| compound | symmetry | case | theory | remark | result | expt. |
|---|---|---|---|---|---|---|
| SnSeTe | - | free-standing 2D crystal, at the lattice parameters of MoSeTe | GGA-PBEsol | doubtful | vacuum work function 5.38 eV | - |
| Fe<sub>3</sub>AlH | Pm-3m | ferromagnetic order | GGA-PBE | - | net magnetization 1.22 Bohr magnetons per atom | - |
| Ge<sub>2</sub>Sb<sub>2</sub>Te | - | free-standing 2D crystal | GGA-PBEsol | - | formation energy from the elements 0.27 eV per atom | - |
| zinc-blende CdTe | F-43m | +2.4% uniaxial strain along [001] | AM05 | - | total energy per atom referenced to zero strain 1.499 meV per atom; uniaxial stress (tension positive) 0.639 GPa | - |
| In2AlN3 | I-4m2 | - | PBE+D3 | - | Debye temperature (elastic) 449.2 K | - |
| Li2TaVO6 | C2/m | - | r²SCAN+rVV10 | - | calculated lowest direct bandgap 2.006 eV | - |
| Hf<sub>3</sub>V<sub>2</sub>N<sub>5</sub> | R-3m | - | GGA-PBE | - | unit-cell edge length a 3.145 Å; c-axis lattice parameter 37.10 Å; crystal density 11.09 g/cm^3; mean distance to the closest neighbouring atom 2.180 Å; shortest V–X distance (X in the first shell) 2.072 Å; maximum distance from V to its first-shell neighbors 2.208 Å | - |
| Y<sub>6</sub>ScInN<sub>8</sub> | C2/m | +1.2% [001] uniaxial strain | LDA | - | total energy per atom referenced to zero strain 1.683 meV per atom; uniaxial stress (tension positive) 3.455 GPa | - |
| Mo<sub>2</sub>BC (molybdenum borocarbide) | I-4m2 | (001) in-plane biaxial strain of +2% | GGA-PBEsol | - | (001) out-of-plane strain -1.832 % | - |
| Ge3N4 | I-43d | - | MACE-MPA-0 (machine-learned potential) | - | volume 11.8 A^3/atom | - |
| Li<sub>7</sub>TaAs<sub>4</sub> | C2/c | - | rSCAN | doubtful | hole effective mass m<sub>h</sub>* harmonically averaged over directions 0.993 mₑ | - |
| ordered Hf<sub>0.5</sub>Ti<sub>0.5</sub>O<sub>2</sub> | I-4m2 | at a pressure of 5 GPa | CHGNet 0.3.0 (machine-learned potential) | - | volume 12.6 A^3/atom | - |
| cubic sodium selenoantimonate | I-43m | - | GGA-PBEsol | - | bulk modulus B<sub>0</sub> 22 GPa | - |
| W2MoSi4Ge2 | C2 | - | LAK | doubtful: the gap is so narrow that the bands may be crossed or inverted | calculated lowest direct bandgap 0.603 eV | - |
| PbMgF<sub>4</sub> | Pmn2<sub>1</sub> | - | GGA-PBE | - | crystal density 6.204 g/cm^3; mean distance to the closest neighbouring atom 2.116 Å; unit-cell edge length a 3.876 Å; lattice constant b 6.016 Å; c-axis lattice parameter 7.059 Å; average distance from the Pb site to its 9 nearest neighbors 2.621 Å | - |
| CuSbOS | R3m | at a pressure of 8 GPa | GGA-PBE | - | unit-cell edge length a 3.832 Å; c-axis lattice parameter 15.14 Å; crystal density 6.040 g/cm^3; mean distance to the closest neighbouring atom 2.223 Å; shortest S–X distance (X in the first shell) 2.234 Å; maximum distance from S to its first-shell neighbors 2.460 Å | - |
| ordered CdS<sub>0.625</sub>Se<sub>0.375</sub> | P3m1 | - | r²SCAN | doubtful | one-third of the trace of the high-frequency dielectric tensor 5.879; n<sub>∞</sub> (orientational average) 2.425 | - |
| ordered Ge<sub>2.5</sub>Si<sub>0.5</sub>N<sub>4</sub> | F-43m | +1% [001] uniaxial strain | HSE06@PBE | - | calculated E<sub>g</sub> 2.94 eV | - |
| Sc2Ni2Sn | P4/mbm | - | GGA-PBE | - | mean density of states in a window of roughly ±0.2 eV centred on E<sub>F</sub> 0.708 states/eV per atom | - |
| ScCu2GaO4 | P-3m1 | +1.5% biaxial strain in the (0001) plane | GGA-PBEsol | - | total energy per atom referenced to zero strain 3.562 meV per atom; ⟨σ<sub>∥</sub>⟩ (tension positive) 3.447 GPa | - |
| hexagonal silver nickelate | P6<sub>3</sub>/mmc | - | LDA | - | net magnetization 0.17 Bohr magnetons per atom | - |
| zinc-blende SiGe | F-43m | - | GGA-PBE | without LO-TO splitting | top zone-centre optical mode 400 cm⁻¹ | Si0.5Ge0.5 (diamond-type random alloy, Fd-3m): highest zone-centre phonon 490 cm⁻¹ (film, 300 K, Raman scattering) |
| NaMnBi | P4/nmm | - | r²SCAN | - | conduction-band effective mass 1.00 mₑ | - |
| WAl<sub>4</sub> | I4/m | (100) in-plane biaxial strain of +2.4% | WC | doubtful: the cells may differ in a second way, such as a distortion that only some of them made, so their differences needn't come from the stated change | mean density of states in a window of roughly ±0.2 eV centred on E<sub>F</sub> 0.366 states/eV per atom | - |